Calculated properties

We ran HSE03 on a sheet of PbHgSe2 (+0.75% biaxial strain in its plane) and found that its theoretical band gap is 0.82 eV. When S1 Se1 Sn1 (space group P-3m1, No. 164) (biaxially strained by -2.4% in the (0001) plane) is calculated with DFT-LDA, the theoretical band gap is 0.49 eV. In experiments on S1 Se1 Sn1 (alloy, P-3m1), the band gap is 1.59 eV (nanostructure, diffuse reflectance). When ordered W0.25Mo0.75O3 (space group Pm, No. 6) (biaxially strained by -0.75% in the (001) plane) is calculated with GGA-PBE, the theoretical band gap is 1.12 eV. We ran HSE on C1 Nb2 Se1 (space group Imm2, No. 44) and found that its theoretical band gap is 0.00 eV. We ran HSE06@PBE on ordered Hf0.5Zr0.5O2 (space group P21/c, No. 14) and found that its theoretical band gap is 5.65 eV. We ran HSE06@PBE on Ga5AlN6 (space group P3m1) (-1.2% biaxial strain in the (10-10) plane) and found that its theoretical band gap is 3.31 eV. We ran GGA-PBEsol on Ga3 In2 Ti3 (space group P-6m2, No. 187) and found that its theoretical band gap is 0.00 eV. When In1 Na1 Se2 (space group R-3m, No. 166) ([1-100] axis strained uniaxially by +2.4%) is calculated with HSE06@PBE, the theoretical band gap is 1.72 eV.